Crystal  Space group  System  Method  Remark  Calculated band gap [eV]  experimental value
Sr4PdCuZn2  P-6m2  -  HSE03  -  0.00  -
RbVP2O8  C2/m  -  r²SCAN0  -  3.28  -
triclinic TeS  P1  -  r2SCAN meta-GGA  doubtful: it relaxed to a cell whose proportions differ from the given one's by over 8%  1.20  -
rhombohedral Sb$_4$Te$_3$  R$\bar{3}$m  (0001) in-plane biaxial strain of -2.25%  HSE06+D3(BJ)  -  0.00  -
Zr7W6O30  P3  on the lattice of Ti7W6O30  DFT (PBEsol)  -  0.00  -
orthorhombic MgGaZn$_2$  Pmma  uniaxial ε_[001] = +2%, ε$_⊥$ = 0  HSE12s+SOC  -  0.00  -
monoclinic Pd$_2$Co$_3$Ru$_2$  C2/m  -  HSE12s  -  0.00  -
Heusler GaCo$_2$Fe  -  at a pressure of 6 GPa  optB86b-vdW+SOC  -  0.00  GaCo2Fe (Fm-3m) at ambient pressure: band gap = 0 eV (metallic, no gap)
orthorhombic W$_3$TaSe$_8$  Pmm2  under biaxial strain of +1.6% in the (010) plane, other dimensions fixed  GFN1-xTB (tight binding)  -  0.00  -
W2C  P-31m  -0.8% uniaxial strain along [0001]  HSE06 hybrid DFT  -  0.00  unstrained W2C (hexagonal): band gap = 0 eV (a metal, no gap)
rhombohedral ordered ScGa$_{0.5}$Al$_{1.5}$  R$\bar{3}$m  -  HSE06 hybrid DFT  -  0.00  -
hexagonal cobalt mononitride (CoN)  P$\bar{6}$m2  -  HSE06 hybrid DFT  -  0.00  -
LaLuAl2O6  P4/mmm  at 12 GPa  HSE06 hybrid DFT  -  4.76  -
rhombohedral In$_4$HgSb$_4$Te  R3m  -  HSE06 hybrid DFT  -  0.19  -
ZrCrSi4C6  Pmm2  -  PBEsol+DMFT  -  0.00  -
BaAl2ZrO6  R32  at 12 GPa  TPSS  -  3.24  -
rhombohedral Ti$_3$La$_4$O$_{12}$  R$\bar{3}$  under biaxial strain of +1.6% in the (0001) plane, other dimensions fixed  HSE06 hybrid DFT  -  4.43  unstrained Ti3La4O12 (R-3): band gap = 3.95 eV (powder, diffuse reflectance onset)
hexagonal Pt$_7$Mo  P$\bar{6}$m2  -  HISS  -  0.00  -
orthorhombic GaIn$_5$Sb$_6$  C222  (010) in-plane biaxial strain of +2%  rMS-RPBEl  -  0.00  -
C3H5NS2  P-1  -  HSE06+D3  -  4.02  -
cubic lanthanum (La)  Im$\bar{3}$m  -  HSE06 hybrid DFT  -  0.00  band gap = 0 eV (γ, metallic, no gap)
rock-salt magnesium telluride  -  uniaxial ε_[001] = +1%, ε$_⊥$ = 0  DFT (PBEsol)  -  0.37  unstrained MgTe (phase not stated): band gap = 3.5 eV (approximate)
tetragonal Ag$_6$Si  P4/mmm  -  HSE06 hybrid DFT  -  0.00  -
tetragonal Ir$_8$Fe  I4/mmm  -  r2SCAN meta-GGA  -  0.00  -
tetragonal NbVO$_5$  P4/nmm  uniaxial strain ε = +1.5% along [100]  rev-vdW-DF2  -  1.26  -
monoclinic Hg$_2$Cd$_4$SeTe$_5$  Cm  at a pressure of 3 GPa  DFT (PBEsol)  -  0.16  -
Pd3Si4  C2/m  +3% biaxial strain in the (100) plane, other dimensions held  r2SCAN meta-GGA  -  0.00  -
tetragonal Al$_2$Sr$_2$O$_5$  P4/mmm  -  HSE06 hybrid DFT  -  3.23  -
monoclinic C$_{10}$H$_4$F$_3$NO$_2$S  P2$_1$/c  at a pressure of 2 GPa  DD-r²SCANH  -  5.10  -
tetragonal CuAu$_2$Pd$_5$  I4/mmm  uniaxial strain ε = +2.25% along [100]  r2SCAN meta-GGA  -  0.00  -
triclinic PtSe$_5$SF$_2$  P1  -  GW (G₀W₀@r²SCAN)  -  1.78  -
monoclinic Zn$_2$MgCl$_6$  C2/m  under biaxial strain of -2.25% in the (001) plane, other dimensions fixed  HSE06 hybrid DFT  -  6.03  -